formula & space group & functional & computed bandgap [eV] & measured \\
\hline
MgLaN$_3$ & P$\bar{1}$, no. 2 & HSE06 & 0.00 & - \\
UHCl2 & P63/mmc & HSE06 & 2.56 & - \\
La3Ni2Sn2 & Immm & r2SCAN & 0.00 & - \\
CrCeOSe$_2$ & C2/m, no. 12 & r2SCAN & 0.00 & - \\
ordered Rb$_{1.5}$K$_{0.5}$CO$_3$ & P$\bar{3}$m1, no. 164 & HSE06 & 5.14 & - \\
CaPtAl & Pbcm & r2SCAN & 0.00 & - \\
CCPSe & C2, no. 5 & HSE06 & 1.37 & - \\
barium gadolinium tantalum oxide & C2/m, no. 12 & HSE06 & 5.01 & - \\
C$_8$H$_{14}$O$_{10}$ & P2$_1$/c, no. 14 & HSE06 & 6.68 & - \\
OsCoGdSi$_2$ & I$\bar{4}$m2, no. 119 & HSE06 & 0.00 & - \\
ordered SrSe$_{0.5}$S$_{0.5}$ & P4/nmm, no. 129 & HSE06 & 3.14 & - \\
Sr2Pt(OH)8 & P21/c & HSE06 & 4.58 & - \\
W$_2$TlCs$_3$S$_8$ & P$\bar{3}$m1, no. 164 & HSE06 & 2.60 & - \\
VIn$_3$O$_6$ & R$\bar{3}$, no. 148 & HSE06 & 1.55 & - \\
CsK3H4 & I4/mmm & HSE06 & 3.52 & - \\
V$_2$CTe$_2$ & P$\bar{3}$m1, no. 164 & HSE06 & 0.00 & - \\
NiHfBr6 & P-31c & HSE06 & 3.71 & - \\
Ta$_3$LaSr$_3$O$_{12}$ & R3m, no. 160 & HSE06 & 4.79 & - \\
InPS$_4$ & I$\bar{4}$, no. 82 & HSE06 & 3.49 & band gap 3.44 eV \\
Sc$_2$Cu$_2$Ra$_4$O$_9$ & Fmmm, no. 69 & HSE06 & 2.31 & - \\
Ti$_3$Ac$_2$Tl$_2$O$_{10}$ & I4/mmm, no. 139 & HSE06 & 2.57 & - \\
ordered Ba$_{0.8}$Ca$_{0.2}$Cl$_2$ & R$\bar{3}$m, no. 166 & r2SCAN+rVV10 & 5.52 & - \\
ZnCuCsSe$_2$ & Cmme, no. 67 & HSE06 & 3.04 & - \\
TlPaCl5 & C2/c & HSE06 & 3.27 & - \\